{"formula": "BaBi₂S₄", "sg": "Cmcm, No. 63", "case": "keeping the SrBi₂S₄ lattice", "xc": "DD-r2SCANH+SOC", "calculated smallest valence-to-conduction band gap at the same k-point [eV]": 0.828}
{"formula": "ordered CdS₀.₂Te₀.₈", "sg": "R3m, No. 160", "case": "+1.6% axial strain along [11̄00] at fixed cross-section", "xc": "MN12-SX", "calculated smallest valence-to-conduction band gap at the same k-point [eV]": 1.001}
{"formula": "FeCl₄", "sg": "Cmmm, No. 65", "xc": "rev-vdW-DF2", "maximum atom-resolved spin moment [Bohr magnetons]": 1.705}
{"formula": "Ba2AgSb", "sg": "R3m", "xc": "PET-OMat-S (machine-learned potential)", "arithmetic mean of the Voigt and Reuss shear moduli [GPa]": 7.62, "Young's modulus (Voigt–Reuss–Hill average) [GPa]": 19.82, "elastic constant C11 [GPa]": 30.61, "elastic constant C12 [GPa]": 13.88, "elastic constant C13 [GPa]": 9.65, "elastic constant C33 [GPa]": 23.27}
{"formula": "Ag₂HgZrS₂TeSe", "sg": "P1, No. 1", "xc": "DFT (PBEsol)", "volume per atom [Å3/atom]": 26}
{"formula": "NaLi₂YAs₂", "sg": "P3̄m1, No. 164", "xc": "hybrid DFT (HSE06)", "volume per atom [Å3/atom]": 19}
{"formula": "Fe₂BiSbO₈", "sg": "Immm, No. 71", "case": "+2.4% axial strain along [100] at fixed cross-section", "xc": "r2SCAN+rVV10", "maximum atom-resolved spin moment [Bohr magnetons]": 4.058, "strain energy [meV atom⁻¹]": 7.917, "uniaxial stress (tension positive) [GPa]": 8.982}
{"formula": "Sc₂PbSb", "sg": "R3̄m, No. 166", "xc": "r2SCAN+rVV10", "E_form [eV per atom]": -0.8}
{"formula": "Sr₂SeH₂", "sg": "I4/mmm, No. 139", "xc": "DFT (r2SCAN)", "softest optical mode frequency at q = 0 (negative if unstable) [cm-1]": 98.97, "average high-frequency dielectric constant": 4.556, "zero-frequency electronic refractive index (directional average)": 2.134, "refractive index difference ne − no": 0.002}
{"formula": "MnZn₃Te₄", "sg": "P4̄2m, No. 111", "xc": "PBEsol+DMFT", "largest paramagnetic-state d-shell local moment at long times [Bohr magnetons]": 4.816, "largest instantaneous d-shell moment m_inst [Bohr magnetons]": 4.835}
{"formula": "Ru2Ga3", "sg": "I4/mmm", "xc": "SevenNet-l3i5 (machine-learned potential)", "E_form [eV per atom]": -0.3}
{"formula": "TaN", "sg": "P6₃/mmc, No. 194", "xc": "MACE-MPA-0 (machine-learned potential)", "E_form [eV per atom]": -1.0, "lab value": "TaN (phase not stated): formation enthalpy -58.2 kcal/mol (298 K)"}
{"formula": "KAlSbH", "sg": "R3m, No. 160", "xc": "M06-2X", "calculated VBM–CBM gap [eV]": 4.0}
{"formula": "In5GaSb6", "sg": "P31m", "xc": "DFT (PBEsol)", "incompressibility [GPa]": 44}
{"formula": "PtPd₂Ga", "sg": "P4/mmm, No. 123", "xc": "rev-vdW-DF2", "density of states within about 0.2 eV of the Fermi energy [states/eV per atom]": 0.895, "Fermi-surface average of vF [10⁵ m/s]": 3.233}
{"formula": "BaNiPF", "sg": "P4/nmm", "xc": "BEEF-vdW", "volume per atom [Å3/atom]": 19}
{"formula": "ScAu₂AgGa₂", "sg": "P3̄m1, No. 164", "xc": "MACE-MPA-0 (machine-learned potential)", "arithmetic mean of the Voigt and Reuss shear moduli [GPa]": 24.89, "Young's modulus (Voigt–Reuss–Hill average) [GPa]": 68.15, "elastic constant C11 [GPa]": 158.9, "elastic constant C12 [GPa]": 93.61, "elastic constant C13 [GPa]": 54.34, "elastic constant C33 [GPa]": 99.64}
{"formula": "SrZnO2", "sg": "Pnma", "xc": "DD-RSH-CAM+SOC", "calculated VBM–CBM gap [eV]": 5.4, "lab value": "SrZnO2 (Pnma): band gap 3.95 eV (nanostructure, optical absorption edge)"}
{"formula": "MgS", "sg": "R3m", "xc": "EV93", "average high-frequency dielectric constant": 3.680, "zero-frequency electronic refractive index (directional average)": 1.919, "refractive index difference ne − no": 0.013, "lab value": "MgS (Fm-3m): refractive index 2.271 (at 589 nm, 298 K); MgS (rock-salt, Fm-3m): electronic permittivity 5.11"}
{"formula": "Cs₂NaCdF₆", "sg": "Fm3̄m, No. 225", "case": "under biaxial strain of +1.2% in the (001) plane", "xc": "DFT (r2SCAN)", "volume per atom [Å3/atom]": 18}
{"formula": "TaIrGe", "sg": "P6̄m2, No. 187", "case": "keeping the HfIrGe lattice", "xc": "hybrid DFT (HSE06)", "calculated VBM–CBM gap [eV]": 0.0, "lab value": "unstrained TaIrGe (cubic half-Heusler (LiAlSi-type), F-43m): band gap 1.64 eV (ceramic, 300 K, UV-vis diffuse reflectance)"}
{"formula": "Sc₂ZrGaN", "sg": "P4/mmm, No. 123", "xc": "MACE-MPA-0 (machine-learned potential)", "incompressibility [GPa]": 119}
{"formula": "PtAu2", "sg": "C2/m", "case": "+1.2% uniaxial strain along [100]", "xc": "DFT (PBEsol)", "softest optical mode frequency at q = 0 (negative if unstable) [cm-1]": 78.37}
{"formula": "FeCo4Ge3", "sg": "P4/mmm", "xc": "DFT (PBEsol)", "remark": "without LO-TO splitting", "highest-frequency Γ mode without LO–TO splitting [cm-1]": 249}
{"formula": "TiVNi", "sg": "I4mm, No. 107", "xc": "DFT (PBEsol)", "E_form [eV per atom]": -0.2}
{"formula": "Au4PdIn", "sg": "C2/m", "xc": "DFT (r2SCAN)", "volume per atom [Å3/atom]": 18}
{"formula": "ordered CuSn₀.₅Si₀.₅O₃", "sg": "Pmm2, No. 25", "xc": "HSEsol", "remark": "not the ground state", "maximum atom-resolved spin moment [Bohr magnetons]": 0.764}
{"formula": "ordered Ca₀.₅Sr₀.₅F", "sg": "R3̄m, No. 166", "xc": "hybrid DFT (HSE06)", "calculated VBM–CBM gap [eV]": 0.0}
{"formula": "ZrSe₂", "sg": "R3̄m, No. 166", "case": "pressure: 1 GPa", "xc": "r2SCAN+rVV10", "calculated VBM–CBM gap [eV]": 0.4, "lab value": "ZrSe2 (P-3m1) at ambient pressure: band gap 1.2 eV"}
{"formula": "BaPbF₆", "sg": "R3̄m, No. 166", "xc": "DFT (r2SCAN)", "calculated smallest valence-to-conduction band gap at the same k-point [eV]": 3.866}
{"formula": "FeCo₂Pt", "sg": "P4/mmm, No. 123", "xc": "hybrid DFT (HSE06)", "volume per atom [Å3/atom]": 13}
{"formula": "Au₂AgSn₃In₂", "sg": "C222, No. 21", "case": "keeping the Au₂Ni₃AgIn₂ lattice", "xc": "SevenNet-l3i5 (machine-learned potential)", "softest optical mode frequency at q = 0 (negative if unstable) [cm-1]": 45.27}